Computed values

PBEsol gives Sc3CrS6 (scandium chromium sulfide) (R-3) an isotropic shear modulus μ (Hill approximation) of 45.18 GPa, an E_VRH of 111.2 GPa, an elastic stiffness coefficient c11 of 125.0 GPa and an elastic stiffness coefficient c12 of 36.07 GPa.

PBEsol gives the (11-20) surface of UPt2Sn (P63/mmc) (8.3 Å film) a DOS within ~0.2 eV of EF of 1.771 states/eV per atom, a spin polarisation in the vicinity of the Fermi level of 55.19 % and a largest single-site spin moment (m_max) of 1.975 μB.

r²SCAN predicts that ordered Hg0.5Zn0.5Te (Pmn2_1) has a lattice parameter a of 4.469 angstrom, a b of 8.969 angstrom and a lattice constant c of 6.344 angstrom.

HSE06 predicts that Sn substituting for Sb (site 3 of 4) in In6PAsSb4 (P1) (1 in 8) has a calculated HOMO-LUMO gap of 0.000 eV.

LDA gives the (010) surface of Ti4Mo3 (Cm) (7.9 Å film) (remark: doubtful: it includes the strain energy of another functional's geometry) an E_surf of 2.81 J/m^2.

MS-B86bl gives Se_O (next to 1 Ge and 1 Si) in GeSiN2O (Pc) (1-in-8 replacement) (remark: doubtful: it includes the strain energy of another functional's geometry) a substitution energy of 4.83 eV.

r²SCAN gives intermetallic Ru3CuNiAl5 (Pm) a DOS within ~0.4 eV of EF of 0.261 states/eV per atom.

LDA gives the (100) surface of SnSeTe (C2/m) (11.6 Å film) (remark: doubtful: it includes the strain energy of another functional's geometry) an E_surf of 0.18 J/m^2.

AM05 predicts that ordered LiAl0.5Ga0.5Se0.5Te1.5 (P1) has a heat of formation of -0.70 eV atom⁻¹.

r²SCAN gives V_Rh^{0} (site 1 of 4) in intermetallic Y3Rh8Ga (Cm) (supercell size: 36 atoms) a DOS within ~0.4 eV of EF of 0.817 states/eV per atom.

PBEsol predicts that the (10-10) facet of intermetallic Y2ZrIr3 (P6_3/mmc) (film thickness 4.9 Å) has a DOS within ~0.2 eV of EF of 1.028 states/eV per atom.

HSE06 gives Zn2GeO4 (zinc germanate) (I-42d) an average volume per atom of 12.2 Å³ per atom. Experiment gives Zn2GeO4 (R-3) a volume of 13.41 Å³/atom (diffraction).

PBEsol predicts that V_Fe^{0} in TaFe2Pb3O9 (tantalum iron lead oxide) (P-3m1) (supercell size: 30 atoms) has a DOS within ~0.4 eV of EF of 0.263 states/eV per atom, a spin polarisation in the vicinity of the Fermi level of -27.16 %, a net magnetic moment of the simulation cell (spin only) of 8.003 μB and a largest single-site spin moment (m_max) of 2.031 μB.

r2SCAN+rVV10 gives intermetallic TaMnCo2 (Fm-3m) a magnetic moment per atom of 1.50 μ_B/atom.

SevenNet-0 (machine-learned potential) predicts that O substituting for N (site 3 of 3) in Ga2NAs (Pm) (1 in 6) (remark: doubtful: the reference from which the result counts may be unsound) has a substitution energy of -2.84 eV.

LDA predicts that CaB2C2 (I4/mcm) has a hole effective mass (harmonic mean over directions) of 0.484 m_0.